Calculated properties

Q: What does DFT-LDA give for VMo2WS8 (Imm2) (under biaxial strain of -3.6% in the (010) plane, other dimensions fixed)?
A: The N(E) within ~0.4 eV of EF is 0.286 states/eV per atom, the E_strain is 43.57 meV atom⁻¹ and the mean biaxial stress (tension positive) is -12.61 GPa.

Task: estimate the vdW-DF-cx result for NaLiNbO2 (P3m1).
Answer: N(E) within ~0.2 eV of EF 0.349 states/eV per atom

In experiments on TiS2 (P-3m1), the band gap is 0.3 eV (CdI2 type, single crystal).
Task: estimate the r2SCAN+rVV10 result for titanium disulphide (P-3m1) (remark: doubtful: the gap is so narrow that the bands may be crossed or inverted).
Answer: computed VBM–CBM gap 0.1 eV

Q: What does GGA-PBE give for VLaNaO4 (I4mm) (AFM stacking of FM (110) layers)?
A: The highest spin moment of any atom is 0.726 μB and the ΔE with respect to the FM-initialized state is 30.18 meV per V atom.

Q: What does GGA-PBEsol give for Co5RuTaAl (Pmm2)?
A: The density is 10.77 g/cm3, the mean nearest-neighbour (NN) spacing is 2.488 Å, the lattice parameter a is 3.622 Å, the cell parameter along the b axis is 3.629 Å, the length of lattice vector c is 7.080 Å and the avg. NN distance at the Al site (12 neighbors) is 2.517 Å.

Q: What does PBE+D3(BJ) give for AlB2N2P (P-6m2) (remark: doubtful)?
A: The length of lattice vector c is 20.04 Å.

Task: estimate the WC result for BiRbO2 (R-3m).
Answer: computed VBM–CBM gap 0.8 eV

Q: What does GGA-PBE give for CdPdAl2 (Fm-3m) (remark: without LO-TO splitting)?
A: The highest Γ-point phonon frequency is 193 1/cm.

Q: What does r²SCAN give for zinc telluride (F-43m)?
A: The energy relative to wurtzite is -6.35 meV atom⁻¹.

Task: estimate the r²SCAN result for SnTiSr2O6 (P4/mmm).
Answer: V/N 13 Å³/atom

Q: What does HSE06@PBE give for Zr3Se2S4 (P-1) (+1% equibiaxial strain in (001))?
A: The computed Eg^dir is 2.199 eV.

In the lab, GeS (Pnma) at ambient pressure shows a volume of 20.48 Å³/atom (diffraction).
Task: estimate the DFT-LDA result for rock-salt germanium(II) sulfide (under 15 GPa pressure).
Answer: V/N 16 Å³/atom

Task: estimate the r²SCAN result for Cu4ScY3 (Im-3m) (+3% equibiaxial strain in (001)) (remark: doubtful: the k-mesh, or the interpolation on it, may be too coarse).
Answer: N(E) within ~0.2 eV of EF 0.617 states/eV per atom

Q: What does WC give for a freestanding sheet of SnPbO2 (ε_biax = +3.2% in plane)?
A: The computed Eg^dir is 2.320 eV.

Task: estimate the SevenNet-0 (machine-learned potential) result for FeMoB (Fmmm).
Answer: enthalpy of formation -0.3 eV atom⁻¹

Q: What does GGA-PBE give for PbZrSr2O6 (P4/mmm)?
A: The softest optical mode frequency at q = 0 (negative if unstable) is -168.1 1/cm.

Q: What does r²SCAN give for vacancy-ordered double perovskite Cs2SnCl6 (Fm-3m) (+1.5% biaxial strain in the (001) plane, other dimensions held)?
A: The E_strain is 0.551 meV atom⁻¹ and the mean biaxial stress (tension positive) is 0.378 GPa.

Q: What does PBE+D3(BJ) give for GaInSSe (P-3m1)?
A: The computed Eg^dir is 0.633 eV.

Q: What does GGA-PBEsol give for Ni3MnO4 (P2/m)?
A: The min. O–1NN distance is 2.073 Å and the distance from O to its farthest first-shell neighbor is 2.106 Å.

Q: What does GGA-PBE give for a freestanding sheet of Ni2CuI6?
A: The lattice parameter a is 3.864 Å, the cell parameter along the b axis is 21.18 Å, the mean nearest-neighbour (NN) spacing is 2.697 Å and the vertical distance between the top and bottom atoms is 3.429 Å.

As measured, unstrained AlN (P63mc) has a band gap of 6.1 eV (direct).
Q: What does HSE06@PBE give for AlN (Fm-3m) (+2% biaxial strain in the (111) plane)?
A: The computed VBM–CBM gap is 5.4 eV.

Task: estimate the GGA-PBEsol result for Nb3Mg (Pm-3n).
Answer: V/N 18 Å³/atom

Task: estimate the GGA-PBEsol result for hafnium zirconate (P-4m2) (ε_[110] = +1.6%, uniaxial).
Answer: V/N 11 Å³/atom

Task: estimate the GGA-PBEsol result for Sn6GaAlZr10 (P-31m).
Answer: V/N 21 Å³/atom

Q: What does vdW-DF-C09 give for SnWS3Se (P3m1) (-1% equibiaxial strain in (0001))?
A: The N(E) within ~0.2 eV of EF is 0.290 states/eV per atom.

Task: estimate the DFT-LDA result for Ti2SrCaO6 (Amm2) (-2% equibiaxial strain in (001)).
Answer: harmonic mean of the directional hole effective masses 1.191 m0, E_strain 11.52 meV atom⁻¹ and mean biaxial stress (tension positive) -8.361 GPa

In experiments on CaSO4 (anhydrite, Cmcm), the density is 2.95 g/cm³ (298 K).
Task: estimate the GGA-PBE result for anhydrous calcium sulfate (F-43m).
Answer: density 1.456 g/cm3, mean nearest-neighbour (NN) spacing 1.608 Å, lattice parameter a 8.533 Å and avg. NN distance at the Ca site (4 neighbors) 2.206 Å

Task: estimate the HSE06@PBE result for Ge2CO6 (C2) (applied [010]–[100] shear of +1.5%).
Answer: computed Eg^dir 5.800 eV

Q: What does HSE give for a freestanding sheet of MoHfTe4 (ε_biax = -0.8% in plane)?
A: The computed VBM–CBM gap is 0.0 eV.

Task: estimate the r2SCAN+D3(BJ) result for GeSn2N4 (P21/m) (applied [100]–[010] shear of +3.6%).
Answer: E_strain 2.149 meV atom⁻¹ and shearing stress 1.270 GPa

Task: estimate the GGA-PBE result for In3PAs2 (P3m1) (ε_[0001] = -1%, uniaxial).
Answer: mean transverse normal strain 0.232 %

Q: What does PBE+D3(BJ) give for ReWS2Se2 (Pm) (+1.5% equibiaxial strain in (001))?
A: The lattice parameter a is 5.633 Å, the cell parameter along the b axis is 3.233 Å, the length of lattice vector c is 12.35 Å, the density is 8.744 g/cm3, the mean nearest-neighbour (NN) spacing is 2.435 Å and the min. S–1NN distance is 2.362 Å.